DFT results

Ga4ScAl3O12 (P1)
functional: r²SCAN+rVV10
hole mass (harmonic mean over directions): 3.723 m_e
energy of mixing from GaAlO3 and GaScO3 in the Cm structure: -13.24 meV/atom

Sc3AlN4 (P21/m), (010) surface, 7.7 Å film
functional: SCAN
computed smallest direct gap: 0.768 eV

ordered W$_{0.5}$Mo$_{0.5}$N (#156), B dopant on a N site (B$_\text{N}$) (site 4 of 4), site fraction 1/16
functional: DFT-LDA
lattice constant a: 2.825 Å
lattice constant c: 11.34 Å
mean distance from the doped site to its 6 nearest neighbours: 2.164 Å
change in volume per atom: 0.646 %

ordered Cd$_{0.5}$Hg$_{0.5}$Te (#160), (11$\bar{2}$0) surface plane, thickness t = 4.7 Å
functional: GGA-PBE
ionization potential: 5.24 eV

Cs$_{7}$RbPb$_{2}$Cl$_{12}$ (#155)
functional: PET-MAD-S 1.6+D3(BJ) (machine-learned potential)
bulk modulus: 16 GPa

lanthanum nickel borocarbide (LaNi$_{2}$B$_{2}$C) (#139), neutral B vacancy (V$_\text{B}$), cell size N$_{atoms}$ = 30
functional: GGA-PBE
density of states within about 0.4 eV of the Fermi level: 0.349 states/eV per atom

SnPbGe2Se4 (Pm), neutral Pb vacancy, 32-atom cell, from the pure elements
functional: PET-MAD-S 1.6 (machine-learned potential)
remark: doubtful: it includes the strain energy of another functional's geometry
formation energy: 2.46 eV

berndtite (tin(IV) sulfide) (#164), 2D form, number of layers: 2
functional: PBE+D3(BJ)
mean distance to the nearest neighbour: 2.584 Å
height between the outermost atoms: 8.841 Å
mean spacing of the layers: 5.876 Å

ordered SnS$_{0.5}$Se$_{0.5}$ (#11)
functional: HSE03
computed smallest direct gap: 1.139 eV

TiMoN$_{2}$ (#187)
functional: PET-OMAD-S (machine-learned potential)
shear modulus (Hill average): 159.7 GPa
Young's modulus (Hill average): 406.0 GPa
elastic constant C11: 505.8 GPa
elastic constant C12: 194.1 GPa
elastic constant C13: 183.1 GPa
elastic constant C33: 528.8 GPa

GeSb$_{2}$Se$_{4}$ (#160), 2D form, 1L
functional: vdW-DF2
computed band gap: 0.00 eV

Cs$_{2}$SnBrCl$_{2}$I$_{3}$ (#8)
functional: HSE
computed band gap: 1.58 eV

LuLa, (11-20) film, about 11 Å thick, with Sc for the outermost La
functional: r²SCAN
work function: 3.25 eV

zinc-blende gallium(III) phosphide, (1 1 0) surface plane, thickness t = 3.9 Å
functional: rSCAN
ionization potential: 5.90 eV
measured: ionisation energy = 6.01 eV ((110) face)

In$_{2}$GaSe$_{3}$ (#1)
functional: PET-MAD-S 1.6+D3(BJ) (machine-learned potential)
shear modulus (Hill average): 16.97 GPa
Young's modulus (Hill average): 42.94 GPa
Poisson's ratio (Hill average): 0.266

heptascandium decachloride (Sc$_{7}$Cl$_{10}$) (#12), neutral H in an interstitial position (H$_\text{i}$), cell size N$_{atoms}$ = 51
functional: vdW-DF-C09
density of states within about 0.4 eV of the Fermi level: 0.492 states/eV per atom

TiMoSe$_{4}$ (#187), Al dopant on a Mo site (Al$_\text{Mo}$), site fraction 1/4
functional: r²SCAN+D3(BJ)
lattice constant a: 3.430 Å
lattice constant c: 12.76 Å
mean distance from the doped site to its 6 nearest neighbours: 2.567 Å
change in volume per atom: 1.976 %

Ti$_{2}$TaMoSe$_{8}$ (#25), Hf dopant on a Ti site (Hf$_\text{Ti}$) (site 1 of 2), site fraction 1/4
functional: GGA-PBE
density of states within about 0.4 eV of the Fermi level: 0.459 states/eV per atom

MoGeSi (#63), (0 0 1) surface plane, thickness t = 7.0 Å
functional: r²SCAN
density of states within about 0.2 eV of the Fermi level: 0.671 states/eV per atom

TaNbAsP (#7), (0 1 0) surface plane, thickness t = 14.5 Å
functional: r²SCAN
mean distance to the nearest neighbour: 2.524 Å
distance between the film's outermost nuclei: 13.61 Å
shortest distance between two atoms: 2.391 Å

RhPtCo$_{3}$Al$_{10}$ (#6), neutral Pt-on-Co antisite (Pt$_\text{Co}$) (next to 8 Al, 1 Co and 1 Rh), 30-atom host supercell, chemical potentials taken from the elemental phases
functional: GGA-PBEsol
formation energy: -0.60 eV

TiCoNi$_{2}$Al$_{2}$ (#38), (0 1 0) surface plane, thickness t = 8.3 Å
functional: EAM (force field)
surface energy: 1.27 J/m2

δ-titanium mononitride, (1 1 0) surface plane, thickness t = 10.4 Å
functional: GGA-PBEsol
surface energy: 3.00 J/m2

ZrSnS4 (P2/m), sheet, 2 layers
functional: PBE+D3(BJ)
computed smallest direct gap: 0.908 eV